DFT results

Ti2Nb3Ru5 (P4/mmm) / SOGGA / cell volume per atom 15 Å³/atom
HgO (P3221), +1.5% biaxial strain in the (10-10) plane / r2SCAN+D3(BJ) / cell volume per atom 16 Å³/atom [expt.: unstrained HgO (Imm2): volume = 16.13 Å³/atom (diffraction)]
Ti3Re8Al (P3m1) / DFT (r2SCAN) / cell volume per atom 16 Å³/atom
MgV₂S₄ (Pnnm, #58) / DFT (r2SCAN) / cell volume per atom 16 Å³/atom
Ta₂CuCS₂ (P3m1, #156) / LAK / cell volume per atom 15 Å³/atom
SrSiS₃ (Pm-3m, #221) / DFT (PBEsol) / cell volume per atom 20 Å³/atom
La₂YScO₆ (P2₁/c, #14), (001)-plane biaxial strain: -0.8% / DFT (r2SCAN) / cell volume per atom 14 Å³/atom
Au₇Ni (I4/mmm, #139) / hybrid DFT (HSE06) / cell volume per atom 17 Å³/atom
ordered Mg₀.₂₅Cd₀.₇₅Se₀.₇₅Te₀.₂₅ (Pmm2, #25), (001)-plane biaxial strain: -0.5% / DFT (r2SCAN) / cell volume per atom 24 Å³/atom
WAs₂ (Pa-3, #205) / OFR2 / cell volume per atom 19 Å³/atom
IAtCl₂ (P-1, #2), under 1.5 GPa pressure / rVV10 / cell volume per atom 32 Å³/atom
C₆H₁₂N₂S₄ (P-1, #2), under 4 GPa pressure / MACE-MPA-0+D3(BJ) (machine-learned potential) / cell volume per atom 9 Å³/atom